Formula, Space group, Case, Method, Mean atomic volume [A^3/atom], lab value
TiNbV₄, F4̄3m, -, GGA-PBEsol, 14.5, -
HfZr₂SnC₄, P3m1, -, PET-OMAD-S (machine-learned potential), 16.0, -
Li₆SbO₅I, F4̄3m, -, vdW-DF2, 13.7, -
Lu2Sc2InN5, R3m, -, PET-OMat-S (machine-learned potential), 12.6, -
beta-HgS, F-43m, +0.5% uniaxial strain along [001], Stillinger-Weber (force field), 25.2, unstrained HgS (F-43m): volume = 25.05 Å³/atom (diffraction)
CaYPd₄Ga₂, P6̄m2, -, MACE-MPA-0 (machine-learned potential), 19.6, -
A15 Ti₃Pd, -, -, r2SCAN+SOC, 16.0, -
hcp Ti, -, -1% [0001] uniaxial strain, HSE, 17.1, unstrained Ti (P63/mmc): volume = 17.64 Å³/atom (diffraction)
ordered InAs₀.₄Sb₀.₆, Imm2, (001) plane strained biaxially by -4.5%, r²SCAN, 30.9, -
AlS, P6₃/mmc, at a pressure of 1.5 GPa, HSE06+D3, 20.9, -
Sr₂Ir₃Ge, R3̄m, -, GGA-PBEsol, 18.6, -
Ga₂Se₂Te, I4₁md, -1% [001] uniaxial strain, HSEsol, 27.9, unstrained Ga2Se2Te (I41md): volume = 28.26 Å³/atom (diffraction)
TaNiGa, F4̄3m, (001) plane strained biaxially by +2%, optB88-vdW, 16.1, -
Zr2InSn, P4/mmm, -, DFT-LDA, 20.9, -
VWCo₂Sb₂, P4̄m2, -, r²SCAN, 16.8, -
C₂HgN₂S₂, C2/m, at a pressure of 1.5 GPa, rVV10, 18.3, C2HgN2S2 (C2/m) at ambient pressure: volume = 20.12 Å³/atom (diffraction)
Ta₂Zr₂VN₅, P6̄m2, -, PET-OMat-S (machine-learned potential), 11.0, -
Mg₃Zn₂Sn, P4/mmm, -, PET-OMAD-S (machine-learned potential), 19.3, -
tetrataenite (NiFe), -, -, MS1, 11.0, volume = 11.49 Å³/atom (diffraction)
ordered HfS₁.₂₅Te₀.₇₅, Pm, +0.8% [100] uniaxial strain, rVV10, 26.5, -
rock-salt InAs, -, -3% [110] uniaxial strain, PET-MAD-S 1.6 (machine-learned potential), 22.7, unstrained InAs (F-43m): volume = 27.79 Å³/atom (diffraction)
TiAl, Pnma, -, DFT-LDA, 15.4, -
Ga₃AlPAs₃, P3m1, -, optB88-vdW, 23.2, -
BaSr5Zr6O18, P-6m2, -, MACE-MPA-0 (machine-learned potential), 15.5, -
ordered Zn₀.₆₂₅Hg₀.₃₇₅S, P3m1, -, r²SCAN, 21.8, -
Zn2STe, R3m, -, r²SCAN, 23.9, -
Ti₂MoAl, Ama2, -, PET-MAD-S 1.6 (machine-learned potential), 15.9, -
Mg₂CdZnSe₄, Cm, -, GGA-PBEsol, 25.6, -
delafossite CuAlO₂, R3̄m, +1% [0001] uniaxial strain, AM05, 10.0, unstrained CuAlO2 (R-3m): volume = 10.04 Å³/atom (diffraction)
CaAg₂GeS₄, I222, +1.5% [100] uniaxial strain, SevenNet-0 (machine-learned potential), 22.3, -
Co4AlIn2Ge, Pmmm, +4.5% biaxial strain in the (001) plane, GAM, 14.6, -
Al₂H₅F, C2, -, r²SCAN, 8.9, -